{"compound": "cubic lanthanum aluminate", "space_group": "Pm3̄m", "system": "uniaxially strained by -1% along [110]", "method": "DFT-PBEsol", "calculated minimum vertical band gap [eV]": 3.423, "expt.": "unstrained LaAlO3 (R-3c): band gap = 5.6 eV (single crystal, optical measurement)"}
{"compound": "Ba2 Cd1 Ge1 O5", "space_group": "Pmm2", "system": "under an applied pressure of 3 GPa", "method": "DFT-PBE", "density of electronic states g(E) within roughly 0.2 eV on either side of the Fermi level [states/eV per atom]": 0.157}
{"compound": "B2 Ga2 W1", "space_group": "Imm2", "method": "MACE-MPA-0 (machine-learned potential)", "lowest zone-centre optic mode frequency (negative when imaginary) [cm^-1]": 79.53}
{"compound": "HfMoO5", "space_group": "C2/m", "system": "-1.6% uniaxial strain along [100]", "method": "DFT-PBEsol", "unit-cell edge length a [angstrom]": 7.586, "average nearest-neighbor distance [angstrom]": 1.866}
{"compound": "ordered Ge₀.₅Si₀.₅O₂", "space_group": "I4̄", "system": "(110) plane strained biaxially by -2.4%", "method": "DFT-r2SCAN", "strain energy Es [meV/atom]": 4.827, "average in-plane normal stress (+ tensile, − compressive) [GPa]": -1.835}
{"compound": "Al1 As1 In1 P1", "space_group": "R3m", "method": "optB88-vdW", "volume [Å³/atom]": 25.0}
{"compound": "Al2 In1 O6 Sc1", "space_group": "P3̄m1", "system": "uniaxially strained by -2% along [112̄0]", "method": "DFT-PBEsol", "strain energy Es [meV/atom]": 3.111, "applied uniaxial stress (σ > 0 for tension) [GPa]": -4.561}
{"compound": "InS", "space_group": "C2/m", "system": "+3% biaxial strain in the (010) plane", "method": "PBE+D3(BJ)", "strain energy Es [meV/atom]": 11.73, "average in-plane normal stress (+ tensile, − compressive) [GPa]": 2.702}
{"compound": "Al2 As5 Ga2 In1", "space_group": "Cm", "method": "DFT-r2SCAN", "directionally averaged hole effective mass (harmonic mean) [m₀]": 0.154}
{"compound": "Bi2 La1 Li3", "space_group": "P3̄m1", "system": "(0001) plane strained biaxially by +1%", "method": "r2SCAN+D3(BJ)-ATM", "lowest zone-centre optic mode frequency (negative when imaginary) [cm^-1]": 63.93}
{"compound": "In1 N3 Sc2", "space_group": "P3̄m1", "method": "GW (G0W0@PBE)", "calculated minimum vertical band gap [eV]": 3.126}
{"compound": "B1-molybdenum mononitride", "space_group": "Fm3̄m", "method": "r2SCAN+rVV10", "volume [Å³/atom]": 10.1, "expt.": "MoN (P63mc): volume = 10.01 Å³/atom (diffraction)"}
{"compound": "AlB2-type NbB2", "space_group": "P6/mmm", "system": "+2.4% biaxial strain in the (0001) plane, other dimensions held", "method": "DFT-PBEsol", "lowest zone-centre optic mode frequency (negative when imaginary) [cm^-1]": 401.4}
{"compound": "Ga2 In1 N6 Sc3", "space_group": "C2", "system": "same cell size and shape as Sc₃InAl₂N₆", "method": "DFT-r2SCAN", "directionally averaged hole effective mass (harmonic mean) [m₀]": 0.560}
{"compound": "ordered Ca₀.₅Sr₀.₅O₂", "space_group": "I422", "system": "uniaxially strained by -1.5% along [001]", "method": "vdW-DF2", "remark": "without LO-TO splitting", "highest Γ-point phonon frequency [cm^-1]": 741}
{"compound": "bct tin", "space_group": "I4/mmm", "system": "(110) plane strained biaxially by +2.4%", "method": "GFN1-xTB (tight binding)", "remark": "doubtful: it relaxed to a cell whose proportions differ from the given one's by over 8%", "strain energy Es [meV/atom]": 9.027, "average in-plane normal stress (+ tensile, − compressive) [GPa]": 2.440}
{"compound": "ordered PbS₀.₅Se₀.₅", "space_group": "P1̄", "system": "atomic ordering with P1̄ symmetry", "method": "DFT-PBEsol", "remark": "doubtful: it includes the strain energy of another functional's geometry", "relative energy E_rel (reference: C2/m ordering) [meV/atom]": 1.521}
{"compound": "K1 La1 O6 Ti2", "space_group": "P4/mmm", "system": "ordered, space group P4/mmm, 67% unlike pairs", "method": "DFT-r2SCAN", "relative energy taking the P4/mmm atomic ordering with 33% unlike-species pairs as zero [meV/atom]": 18.97}
{"compound": "ScInN2", "space_group": "P-3m1", "system": "-1.2% uniaxial strain along [0001]", "method": "DFT-PBEsol", "calculated minimum vertical band gap [eV]": 1.139}
{"compound": "Cd1 O6 Sn2 Zn1", "space_group": "R3", "system": "ordered, space group R3, 50% unlike pairs", "method": "r2SCAN+rVV10", "heat of formation [eV per atom]": -1.69}
{"compound": "CdCl2-type cobalt chloride", "system": "under biaxial strain of -2.25% in the (0001) plane, other dimensions fixed", "method": "rev-vdW-DF2", "average nearest-neighbor distance [angstrom]": 2.395, "shortest Cl nearest-neighbour distance [angstrom]": 2.395, "d_max from Cl to its first coordination shell [angstrom]": 2.395}
{"compound": "half-Heusler TaFeSb", "space_group": "F4̄3m", "system": "under biaxial strain of +1% in the (001) plane, other dimensions fixed", "method": "DFT (LDA)", "remark": "doubtful", "electron band mass [m₀]": 0.33}
{"compound": "Y2In2AlN5", "space_group": "R-3m", "method": "DFT-PBEsol", "directionally averaged hole effective mass (harmonic mean) [m₀]": 0.618}
{"compound": "Ag3 As1 Se3", "space_group": "R3c", "system": "(0001) plane strained biaxially by +1.5%", "method": "DFT-PBEsol", "directionally averaged hole effective mass (harmonic mean) [m₀]": 0.338, "strain energy Es [meV/atom]": 1.583, "average in-plane normal stress (+ tensile, − compressive) [GPa]": 0.908}